{"compound": "Cs-Ag compound CsAg", "space_group": "I4₁md", "system": "(103)-oriented surface", "method": "DFT-r2SCAN", "remark": "may be polar", "specific surface energy [J/m²]": 0.10}
{"compound": "ZrTi₅C₆ (zirconium titanium carbide)", "space_group": "C2/m", "system": "(101̄)-oriented surface", "method": "DFT-r2SCAN", "specific surface energy [J/m²]": 1.72}
{"compound": "Cu₂HfRuS₅ (copper hafnium ruthenium sulfide)", "space_group": "I4̄", "method": "r²SCAN+rVV10", "remark": "the magnetic order is undecided", "site magnetic moment (max.) [μB]": 0.14, "saturation magnetization [T]": 0.01, "absolute spin polarisation at the Fermi level [%]": 3, "energy of the lowest non-ferromagnetic order relative to the ferromagnetic state [meV per magnetic atom]": 0.0}
{"compound": "TlCu₂AsS₄", "space_group": "I4̄2m", "method": "DFT-HSE06", "theoretical energy band gap [eV]": 1.33}
{"compound": "RhTi₄N₃ (rhodium titanium nitride)", "space_group": "P6₃/mmc", "method": "DFT-r2SCAN", "shear elastic modulus [GPa]": 85.8}
{"compound": "YCu3Ge2", "space_group": "P4/nmm", "method": "DFT-r2SCAN", "ΔHf [eV atom⁻¹]": -0.45}
{"compound": "CoZn₂Si (cobalt zinc silicide)", "space_group": "P1", "method": "DFT-r2SCAN", "crystal density [g/cm³]": 7.31, "decomposition energy (negative if stable) [meV per atom]": 49, "cohesive energy (E_coh) [eV atom⁻¹]": 3.27, "Fermi-level density of states [per eV per atom]": 0.22}
{"compound": "Cr2SiO4", "space_group": "Fddd", "expt.": "volume 10.89 Å³/atom (diffraction)", "method": "r²SCAN+U", "atomic volume [Å³ per atom]": 11.0}
{"compound": "LaMnF6", "space_group": "P42/m", "method": "r²SCAN+U", "crystal density [g/cm³]": 4.84, "decomposition energy (negative if stable) [meV per atom]": 53}
{"compound": "TaMoCrC (tantalum molybdenum chromium carbide)", "space_group": "P4/nmm", "method": "DFT-r2SCAN", "crystal density [g/cm³]": 10.90, "decomposition energy (negative if stable) [meV per atom]": 31, "cohesive energy (E_coh) [eV atom⁻¹]": 6.49, "Fermi-level density of states [per eV per atom]": 0.30}
{"compound": "LaCo2Cu2Ag", "space_group": "Cmmm", "method": "DFT-r2SCAN", "crystal density [g/cm³]": 8.40, "cohesive energy (E_coh) [eV atom⁻¹]": 4.01, "Fermi-level density of states [per eV per atom]": 0.438}
{"compound": "Fe2Co", "space_group": "P-3m1", "method": "DFT-r2SCAN", "crystal density [g/cm³]": 8.27, "decomposition energy (negative if stable) [meV per atom]": 6, "cohesive energy (E_coh) [eV atom⁻¹]": 4.84, "Fermi-level density of states [per eV per atom]": 0.39}